Calculated properties

monoclinic trigermanium tetranitride in No. 11; HSE06; computed Eg: 1.98 eV
monoclinic Zn3VO5 in No. 12; r²SCAN+U; total magnetic moment per atom: 0.00 Bohr magnetons per atom
orthorhombic YMo2N3 in No. 63; r2SCAN; V/N: 12.6 Å³/atom
tetragonal LaCuSiTe4 in No. 129; r²SCAN+rVV10; crystal density: 6.06 g/cm^3; decomposition energy (negative if stable): 286 meV atom⁻¹; cohesive energy of the solid: 3.79 eV per atom; DOS at the Fermi level: 0.39 per eV per atom
triclinic Fe4S3 in No. 2; r²SCAN+rVV10; V/N: 17.7 Å³/atom
rhombohedral TaVC2 in No. 166; r2SCAN; incompressibility: 291 GPa
MgNi2Bi in R3m; r²SCAN+rVV10; crystal density: 8.11 g/cm^3; decomposition energy (negative if stable): 177 meV atom⁻¹; cohesive energy of the solid: 3.52 eV per atom; DOS at the Fermi level: 0.66 per eV per atom
monoclinic Ho2Fe2Ge2N in No. 12; r2SCAN (remark: 4f moments left out); highest magnetic moment on any atom: 2.58 μB; magnetization: 0.00 T; unsigned degree of spin polarisation at EF: 0.00 %; energy by which FM order is favored over the best competing order: -11 meV per magnetic atom
Y2GeAs2 in P3m1; r2SCAN; V/N: 24.6 Å³/atom
monoclinic Ag3GaSiO5 in No. 13; r2SCAN; V/N: 13.3 Å³/atom
magnesium scandium selenide spinel; r²SCAN+rVV10; energy to release solid Se: 1.91 eV per Se atom
trigonal CoZrRuO6 in No. 163; r²SCAN+U; V/N: 10.7 Å³/atom
monoclinic Sc2SnTe5 in No. 8; r²SCAN+rVV10; V/N: 30.7 Å³/atom
GdIn2O4 in R3m; PET-OMat, harmonic, on a structure that the potential relaxed and DFT didn't; lowest zone-center optical phonon frequency (MLIP, imaginary shown as negative): 39 cm^-1; highest zone-centre mode wavenumber from an ML force field neglecting LO/TO splitting: 606 cm^-1; lowest vibrational wavenumber among modes that double the unit cell (machine-learned force field, negative when imaginary): 21 cm^-1; MLIP minimum phonon frequency ω_min (negative if imaginary, otherwise 0): 0 cm^-1; maximum phonon frequency (machine-learning potential): 606 cm^-1; MLIP-predicted mean phonon wavenumber: 271 cm^-1
monoclinic manganic fluoride in No. 15; r²SCAN+U; formation energy from the elements: -2.77 eV per atom [experiment: formation enthalpy = -256 kcal/mol, or -2.78 eV/atom (298 K, mass spectrometry and calorimetry)]
tetragonal Ba3Ni2P4 in No. 92, spin polarisation off; r2SCAN; formation energy from the elements: -0.88 eV per atom
YTaN in R-3m; r2SCAN; formation energy from the elements: -1.01 eV per atom
orthorhombic ZrMoBN in No. 63; r²SCAN, harmonic; lowest Γ-point optical phonon frequency (r2SCAN, negative if imaginary): 145 cm^-1; ω_max(Γ) (r2SCAN, no LO-TO splitting): 640 cm^-1; softest cell-doubling zone-boundary phonon in r2SCAN (imaginary frequencies given as negative): 78 cm^-1; r²SCAN minimum phonon frequency (negative if imaginary, otherwise set to 0): 0 cm^-1; maximum phonon frequency (r2SCAN): 680 cm^-1; first moment of the normalized r2SCAN phonon density of states: 383 cm^-1
rhombohedral In3B4 in No. 166; r2SCAN; total magnetic moment per atom: 0.00 Bohr magnetons per atom
InNbS2 in P-6m2; r2SCAN; V/N: 20.2 Å³/atom
rhombohedral ZnSiSb2 in No. 160; r²SCAN+D4; V/N: 27.4 Å³/atom
LiSi2N3 in Cmc21; r2SCAN; computed Eg: 5.75 eV [experiment: band gap = 6.4 eV (powder)]
B3O3N in Pmc21; r2SCAN; formation energy from the elements: -2.09 eV per atom
hexagonal ThHf2Fe9 in No. 194; r2SCAN; shear elastic modulus: 78 GPa; Young's modulus: 198 GPa